ScGa2AlN4 in P2/m was studied in PBEsol (remark: doubtful), where its m_h* (harmonic average over directions) equals 0.593 m_e.
Within r2SCAN, Sr4Ga2Al in R-3m is found to have a theoretical density of 3.623 g cm⁻³, an average nearest-neighbor distance ⟨d_NN⟩ of 3.348 angstrom, a lattice parameter a of 5.505 angstrom, a unit-cell parameter c of 27.08 angstrom and an average Sr-site bond length (first coordination sphere) of 3.550 angstrom.
Ti3Mo2Zn in Cmmm was studied in MACE-MPA-0 (machine-learned potential), where its volume per atom equals 15.8 Å³/atom.
Cd2Fe3Si in R-3m (+2.4% biaxial strain in the (0001) plane) was studied in r2SCAN (remark: doubtful), where its E_strained − E_unstrained equals 10.60 meV atom⁻¹.
K5PS in P4/mmm was studied in SevenNet-l3i5 (machine-learned potential), where its formation enthalpy equals -0.56 eV per atom.
half-Heusler ZrIrSb was studied in r2SCAN (remark: without LO-TO splitting), where its highest Γ-point phonon frequency equals 202 1/cm.
NiTeSe in P3m1 was studied in PBEsol, where its ab-plane electron-phonon resistivity at 300 K equals 19.84 μΩ cm, its ρ_ph(300 K) along c equals 22.54 μΩ cm, its electron-phonon coupling constant λ equals 0.444 and its electronic mean free path ℓ at 300 K equals 7.224 nm.
InSc3O6 in R-3 was studied in HSE06+BSE, where its E_B of the lowest-lying direct exciton equals 0.744 eV, its lowest bright exciton energy equals 5.115 eV and its BSE refractive index at 589 nm equals 2.089.
L21 MnRu2Sn was studied in r²SCAN+rVV10 (remark: not the ground state), where its volume per atom equals 14.8 Å³/atom.
InGa3Sb4 in Amm2 was studied in PBEsol, where its bulk modulus B_0 equals 49 GPa.
Mg2SnSe4 in I-42m was studied in r²SCAN+SOC, where its formation enthalpy equals -0.99 eV per atom.
Within r2SCAN, Al4CO4 in Cmc2_1 (+1% biaxial strain in the (001) plane) is found to have a volume per atom of 12.5 Å³/atom. In experiments on unstrained Al4CO4 (Cmc21), the volume is 12.46 Å³/atom (diffraction).
Within PBEsol, MnRuNiAl in F-43m (+2.25% uniaxial strain along [001], other dimensions held) is found to have a calculated electronic band gap of 0.00 eV.
Within r²SCAN+D3(BJ), S in Cmme (at 2 GPa) (remark: without LO-TO splitting) is found to have a highest Γ-point phonon frequency of 756 1/cm. As measured, S (Fddd) at ambient pressure has a highest zone-centre phonon of 477 cm⁻¹ (the highest of the modes with A_g symmetry, below 20 K, by vibrational spectroscopy).
Ti2AuZn in I4/mmm was studied in PBEsol, where its calculated electronic band gap equals 0.00 eV.
YGa2AlN4 in Pm was studied in rMS-RPBEl, where its effective mass of electrons equals 0.18 m_e.
PdNi2AgSn2 in Cmmm (+2.4% biaxial strain in the (100) plane) was studied in r2SCAN, where its minimum optical phonon frequency ω_min at the Γ point (imaginary modes negative) equals 28.95 1/cm.
Within r²SCAN+rVV10, Ta2Nb2C3 in R3m is found to have a near-Fermi-level density of states (DOS, window half-width ≈ 0.2 eV) of 0.273 states/eV per atom.
Within PBEsol, Pt5Cu in P-62m is found to have a near-Fermi-level density of states (DOS, window half-width ≈ 0.2 eV) of 1.585 states/eV per atom, a shear modulus (VRH average) of 66.69 GPa, a VRH-averaged elastic modulus E of 184.4 GPa, a second-order elastic constant C11 of 388.8 GPa, a second-order elastic constant C12 of 226.3 GPa and a second-order elastic constant C13 of 190.4 GPa.
Within r2SCAN, AlSb in F-43m (-3% uniaxial strain along [111], other dimensions held) is found to have an average nearest-neighbor distance ⟨d_NN⟩ of 2.632 angstrom, a minimum distance from Sb to its nearest neighbors of 2.632 angstrom and a longest Sb bond length in the first coordination shell of 2.658 angstrom.
Within PBEsol, Na6OTe2 in P-3m1 is found to have a mean electronic dielectric constant ε_∞ of 5.108, an average lattice thermal conductivity at 300 K of 1.021 W/(m K), an in-plane (⊥ c) lattice thermal conductivity at 300 K of 0.927 W/(m K), a lattice thermal conductivity in the c direction at 300 K of 1.208 W/(m K), an average lattice thermal conductivity of the isotopically pure crystal at 300 K of 1.023 W/(m K) and an orientationally averaged refractive index in the long-wavelength limit of 2.260.
ZnP2 in Pna2_1 (on the lattice of HgP2) was studied in MS-PBEl, where its calculated electronic band gap equals 1.86 eV. In experiments on unstrained ZnP2 (P41212), the band gap is 2.14 eV (300 K, indirect absorption edge).
Ti4TaRu3Al2 in P4mm was studied in HISS, where its calculated electronic band gap equals 0.00 eV.
Within PBEsol, ZnCuSnSiAs4 in I-4 is found to have a near-Fermi-level density of states (DOS, window half-width ≈ 0.4 eV) of 0.340 states/eV per atom, a shear modulus (VRH average) of 24.75 GPa, a VRH-averaged elastic modulus E of 66.56 GPa, a maximum zone-centre phonon frequency ω_max of the modelled cell of 395.9 1/cm, an energy of mixing ΔE_mix (reference states: Zn2SnSiAs4 and Cu2SnSiAs4, both in space group I-42m) of 12.43 meV atom⁻¹ and a Poisson's ratio (Voigt–Reuss–Hill average) of 0.345.